When Ge3Si3N8 in P-6 is calculated with PBE+D3(BJ) (remark: doubtful), the orientationally averaged effective hole mass (harmonic average) is 5.141 m_e.
We ran rSCAN on rock-salt RbI in Fm-3m and found that its mean atomic volume is 50.8 Å³ per atom. As measured, RbI (Fm-3m) has a volume of 49.47 Å³/atom (diffraction).
We ran PBE+D3(BJ) on zirconium telluride (ZrTe5) in Cmcm (+3% uniaxial deformation along [100]) and found that its elastic strain energy is 6.505 meV per atom and its stress along the uniaxial loading direction (positive for tension) is 2.065 GPa.
When the Ni-Cu compound NiCu7 in Cmmm is calculated with GFN1-xTB (tight binding) (remark: without LO-TO splitting), the maximum zone-center phonon frequency (no LO-TO splitting) is 159 cm-1.
When yttrium indium nitride (Y2InN3) in P-3m1 is calculated with DFT-PBEsol, the density is 6.768 g/cm³, the average nearest-neighbour interatomic distance is 2.384 Å, the length of lattice vector a is 3.417 Å, the unit cell dimension c is 8.117 Å and the mean bond length between the Y site and its 6 nearest neighbours is 2.402 Å.
We ran DFT-PBEsol on ordered W0.5Mo0.5Si2 in C2/m (-3% uniaxial deformation along [001]) and found that its density of electronic states g(E) within roughly 0.2 eV on either side of the Fermi level is 0.105 states/eV per atom, its elastic strain energy is 15.13 meV per atom and its stress along the uniaxial loading direction (positive for tension) is -12.16 GPa.
We ran DFT-PBEsol on antiferrodistortive SrTiO3 and found that its E_form is -3.26 eV/atom. When SrTiO3 (Pm-3m) is measured, the formation enthalpy is -1680.7 kJ/mol, or -3.4839 eV/atom (298 K).
When tungsten molybdenum vanadium telluride (WMo2VTe8) in Pm (+2.4% biaxial strain in (001), no Poisson relaxation) is calculated with PBE+D3(BJ), the average nearest-neighbour interatomic distance is 2.727 Å, the distance from tellurium to the closest atom in its first coordination shell is 2.666 Å and the longest Te–neighbour distance in the first coordination sphere is 2.858 Å.